Calculated properties

With r²SCAN+rVV10, we obtain for C18H12MnN2O4 in P-1 a field gradient Vzz (Mn) of 2.59 ×10²¹ V/m², a field gradient's asymmetry (Mn) of 0.47, a quadrupole coupling size (Mn) of 20.7 MHz and a highest NQR line (Mn) of 5.97 MHz.
Calculations on NbZn13 in C2/m with r2SCAN meta-GGA yield a field gradient Vzz (Nb) of -5.82 ×10²¹ V/m², a field gradient's asymmetry (Nb) of 0.70, a quadrupole coupling size (Nb) of 45.0 MHz and a highest NQR line (Nb) of 7.20 MHz.
With r2SCAN meta-GGA, we obtain for ScMgZn in P-62m a field gradient Vzz (Sc) of 1.66 ×10²¹ V/m², a field gradient's asymmetry (Sc) of 0.39, a quadrupole coupling size (Sc) of 8.83 MHz, a highest NQR line (Sc) of 1.86 MHz, a field gradient Vzz (Mg) of 0.61 ×10²¹ V/m² and a field gradient's asymmetry (Mg) of 0.55.
Calculations on pyrochlore lanthanum stannate with r2SCAN meta-GGA yield a field gradient Vzz (La) of -14.8 ×10²¹ V/m², a field gradient's asymmetry (La) of 0.00, a quadrupole coupling size (La) of 73.8 MHz, a highest NQR line (La) of 15.8 MHz, a field gradient Vzz (Sn) of 5.39 ×10²¹ V/m² and a field gradient's asymmetry (Sn) of 0.00. When it is measured, the quadrupole coupling is 79 MHz (for La, roughly, for ¹³⁹La, by wideline NMR, on a powder).
With r²SCAN+U+rVV10, we obtain for Na2CuBr4 in C2/m a field gradient Vzz (Na) of -0.52 ×10²¹ V/m², a field gradient's asymmetry (Na) of 0.20, a quadrupole coupling size (Na) of 1.30 MHz, a highest NQR line (Na) of 0.655 MHz, a field gradient Vzz (Cu) of -11.3 ×10²¹ V/m² and a field gradient's asymmetry (Cu) of 0.03.
With r2SCAN meta-GGA, we obtain for YTiAs in I4/mmm a field gradient Vzz (Y) of -2.38 ×10²¹ V/m², a field gradient's asymmetry (Y) of 0.00, a field gradient Vzz (Ti) of -3.45 ×10²¹ V/m², a field gradient's asymmetry (Ti) of 0.21, a quadrupole coupling size (Ti) of 20.6 MHz and a highest NQR line (Ti) of 4.40 MHz.
Calculations on ScPtAu2 in I4/mmm with r2SCAN meta-GGA yield a field gradient Vzz (Sc) of 0.60 ×10²¹ V/m², a field gradient's asymmetry (Sc) of 0.00, a quadrupole coupling size (Sc) of 3.20 MHz and a highest NQR line (Sc) of 0.686 MHz.
Calculations on BaSc4In5 in P4/mmm with r2SCAN meta-GGA yield a field gradient Vzz (Ba) of -12.1 ×10²¹ V/m², a field gradient's asymmetry (Ba) of 0.00, a quadrupole coupling size (Ba) of 69.3 MHz and a highest NQR line (Ba) of 34.6 MHz.
Calculations on Sc3MnFe8 in R3m with r2SCAN meta-GGA yield a field gradient Vzz (Mn) of -0.10 ×10²¹ V/m², a field gradient's asymmetry (Mn) of 0.00, a quadrupole coupling size (Mn) of 0.781 MHz and a highest NQR line (Mn) of 0.234 MHz.
With r²SCAN+rVV10, we obtain for BaLaMn2Se5 in P4/mmm a field gradient Vzz (Ba) of 5.25 ×10²¹ V/m², a field gradient's asymmetry (Ba) of 0.00, a quadrupole coupling size (Ba) of 30.0 MHz, a highest NQR line (Ba) of 15.0 MHz, a field gradient Vzz (La) of -2.30 ×10²¹ V/m² and a field gradient's asymmetry (La) of 0.00.
With r2SCAN meta-GGA, we obtain for zinc hexafluorostannate in Fm-3m a field gradient Vzz (Zn) of 0.00 ×10²¹ V/m², a field gradient Vzz (Sn) of 0.00 ×10²¹ V/m², a field gradient Vzz (F) of 15.7 ×10²¹ V/m² and a field gradient's asymmetry (F) of 0.00.
Calculations on Sr2Ru2Ge2C in C2/m with r2SCAN meta-GGA yield a field gradient Vzz (Sr) of -1.37 ×10²¹ V/m², a field gradient's asymmetry (Sr) of 0.76, a quadrupole coupling size (Sr) of 10.1 MHz, a highest NQR line (Sr) of 1.61 MHz, a field gradient Vzz (Ru) of 2.24 ×10²¹ V/m² and a field gradient's asymmetry (Ru) of 0.86.